| Formula | Space group | Case | Functional | Remark | V/N [A^3/atom] | measured |
|---|---|---|---|---|---|---|
| Si4CGe3 | Amm2, #38 | at 9 GPa | SevenNet-0 (machine-learned potential) | doubtful: it relaxed to a cell whose proportions differ from the given one's by over 8% | 16.9 | - |
| Heusler ScPd2In | - | - | BEEF-vdW | - | 18.2 | - |
| CsErS2 | R-3m | +1.2% biaxial strain in the (0001) plane | PBEsol | - | 28.2 | - |
| ordered Sn0.5Ge0.5 | Pmna, #53 | +2% uniaxial strain parallel to [010] | HSEsol | - | 28.1 | - |
| MnCo | Pm-3m, #221 | - | MACE-MPA-0 (machine-learned potential) | - | 11.9 | - |
| osbornite (TiN) | - | (001) biaxial strain, ε = +1.5% | PET-MAD-S 1.6 (machine-learned potential) | - | 9.8 | unstrained TiN (Fm-3m): volume 9.49 Å³/atom (diffraction) |
| LaSr4 | R-3m | - | PET-OMAD-S (machine-learned potential) | - | 46.1 | - |
| In4P2AsSb | P3m1, #156 | - | r2SCAN | - | 28.7 | - |
| ordered Sn0.1Ge0.3Si0.6 | I-4m2, #119 | -3% uniaxial strain parallel to [110] | PBE0 | - | 21.8 | - |
| Cs2KLa3Te3Se3 | P1, #1 | - | PBEsol | - | 37.2 | - |
| Mg3Hg2ZnTe6 | P3m1, #156 | - | LDA | - | 32.6 | - |
| ordered Mg0.4Zn0.6S | R3m, #160 | - | HSE06 | - | 21.0 | - |
| ScInCdSe3 | Cmcm, #63 | - | MACE-MPA-0 (machine-learned potential) | - | 26.8 | - |
| NbP | Pnma | - | PBEsol | - | 15.9 | - |
| Zr4NiCu | Cmmm, #65 | - | r2SCAN | - | 18.9 | - |
| CdHfO3 | R-3 | - | r²SCAN+D3(BJ) | - | 13.0 | - |
| Li3MoO3F3 | R3, #146 | at 3 GPa | r2SCAN | - | 9.8 | - |
| Pb3Hg2SSe4 | R3m | - | PET-OMAD-S (machine-learned potential) | - | 33.3 | - |
| BeCd2Zn2Te5 | R3m, #160 | - | HSE06 | - | 30.1 | - |
| delafossite CuAlO2 | R-3m, #166 | -1% uniaxial strain parallel to [0001] | MS-PBEl | - | 10.1 | unstrained CuAlO2 (R-3m): volume 10.04 Å³/atom (diffraction) |
| Ga3B2Bi5 | I-4m2, #119 | - | r2SCAN | - | 27.3 | - |
| VHfMoC3 | P-3m1, #164 | - | r2SCAN | - | 10.5 | - |
| RuCu | P4mm, #99 | - | r²SCAN+SOC | - | 12.7 | - |
| TiMo2Nb3C3 | R3, #146 | - | HSE12 | - | 13.0 | - |
| MgSnS2 | R-3m, #166 | at 2 GPa | SevenNet-0 (machine-learned potential) | - | 20.4 | - |
| ScHfN2 | P63/mmc, #194 | - | MACE-MPA-0 (machine-learned potential) | - | 11.7 | - |
| BaAuGa2Al | I-4m2, #119 | - | optPBE-vdW | - | 23.3 | - |
| Si7C | Pmm2, #25 | -2.4% uniaxial strain parallel to [010] | PET-MAD-S 1.6 (machine-learned potential) | - | 17.0 | - |
| CaRhNi | Imma, #74 | - | r2SCAN | - | 16.2 | - |
| BI3 | P63/m, #176 | at 6 GPa | r²SCAN+D4 | - | 28.8 | BI3 (P63/m) at ambient pressure: volume 38.96 Å³/atom (diffraction) |
| SnNb2O6 | C2/c | -4.5% biaxial strain in the (001) plane | r2SCAN | - | 12.4 | unstrained SnNb2O6 (C2/c): volume 12.87 Å³/atom (diffraction) |
| Ti3Zn2Si | P4/mmm, #123 | - | PET-OMat-S (machine-learned potential) | - | 15.1 | - |